DFT results

Formula, Space group, System, Method, Remark, Theoretical band gap Eg [eV], observed
InAl3P2As2, P-4m2, "+2% uniaxial strain along [110], other dimensions held", DD-RSH-CAM, -, 2.01, -
tetragonal ScGaN2, #129, on the lattice of ScAlN2, DFT-HSE06, -, 1.40, -
monoclinic Cu2SnS3, -, +0.5% uniaxial strain along [001], DFT-HSE06, -, 0.54, -
monoclinic Cu2SiS3, #9, +2.4% uniaxial strain along [001], DFT-HSE06, -, 2.31, unstrained Cu2SiS3 (Cc): band gap = 2.56 eV (powder)
YAuNiGe2, I-4m2, -, OFR2, -, 0.00, -
CuAuMg6Zn4, Imm2, -, DFT-HSE06, -, 0.00, -
orthorhombic Ru2Cu2Co, #71, -, DFT-HSE06, doubtful: it relaxed to a cell whose proportions differ from the given one's by over 8%, 0.00, -
Cd3BiBr2Cl, Pm, -, DFT-PBEsol, -, 0.00, -
tetragonal BaCaMg, #107, -, DFT (LDA), -, 0.00, -
tetragonal Na4Be4AsP3, #107, at 9 GPa, GW (G0W0@r2SCAN), -, 2.52, -
CdO, F-43m, -, M06-SX, -, 1.07, CdO (Fm-3m): optical gap = 2.5 eV (direct)
cubic Hf2C, #227, -, DFT-HSE06, -, 0.00, -
tetragonal Zn5Cu4, #139, at 12 GPa, HSEsol, -, 0.00, -
orthorhombic MnPtNi4, #65, -0.75% uniaxial strain along [100], DFT-PBEsol, -, 0.00, -
tetragonal scheelite LuNbO4, -, -, r2SCANh, -, 5.24, -
velikite (Cu2HgSnS4), -, +1.5% biaxial strain in the (001) plane, DFT-HSE06, -, 0.72, "unstrained Cu2HgSnS4 (I-42m): band gap = 0.83 eV (powder, UV/Vis/NIR diffuse reflectance)"